Computed values

When In₂Al₄As₅Sb (P3m1, No. 156) (-0.5% biaxial strain in the (0001) plane) is calculated with HSE06 hybrid DFT, the calculated band gap is 1.16 eV.
When CaYCo₂Al (Imm2, No. 44) is calculated with r2SCAN meta-GGA, the calculated band gap is 0.00 eV.
We ran HSE06 hybrid DFT on Li₃GaN₂ (Ia-3, No. 206) (-2% biaxial strain in the (110) plane) and found that its calculated band gap is 3.72 eV. Experiment gives unstrained Li3GaN2 (Li3AlN2 type, Ia-3) an optical gap of 4.15 eV (298 K, optical absorbance and photoacoustic).
We ran rev-vdW-DF2 on NbMo3Se7Te (P3m1) (-1% biaxial strain in the (0001) plane) and found that its calculated band gap is 0.00 eV.
We ran HSE06 hybrid DFT on Ba4PBiSe (I4mm) and found that its calculated band gap is 0.77 eV.
We ran TASK on Zr5TaRu8Ga2 (P2/m) (+2.4% biaxial strain in the (100) plane) and found that its calculated band gap is 0.00 eV.
When Mn2Ir2Co2GaSi (P-4m2) (-0.75% biaxial strain in the (001) plane) is calculated with HISS, the calculated band gap is 0.00 eV.
We ran HSE06 hybrid DFT on Ir3Si2 (P-3m1) (+2% biaxial strain in the (0001) plane) and found that its calculated band gap is 0.00 eV.
When Co₃Cu (Pmmn, No. 59) is calculated with HSE06 hybrid DFT, the calculated band gap is 0.00 eV.
We ran HISS on Ru₂CoPt₄Ti (P4/mmm, No. 123) (remark: not the ground state) and found that its calculated band gap is 0.00 eV.
We ran r2SCAN+rVV10 on Rh₂RuAl₄ (R3m, No. 160) (+1% biaxial strain in the (0001) plane) and found that its calculated band gap is 0.00 eV.
When C₃H₅N₉ (P-1, No. 2) (+3% biaxial strain in the (001) plane, other dimensions held) is calculated with HSEsol, the calculated band gap is 4.70 eV.
We ran r2SCAN meta-GGA on Ge₄SiC (P3m1, No. 156) (-3% biaxial strain in the (0001) plane, other dimensions held) and found that its calculated band gap is 0.00 eV.
When TiPt2Al5 (I4/mmm) is calculated with HSE06 hybrid DFT, the calculated band gap is 0.00 eV.
When Ga2TeSe (P-3m1) is calculated with HSE12s, the calculated band gap is 1.39 eV. As measured, GaTe0.5Se0.5 (alloy, monoclinic, C2/m) has a band gap of 1.8 eV (nanostructure, photoluminescence).
When CrFe₅Cu₂ (I4/mmm, No. 139) is calculated with rVV10 (remark: doubtful), the calculated band gap is 0.00 eV.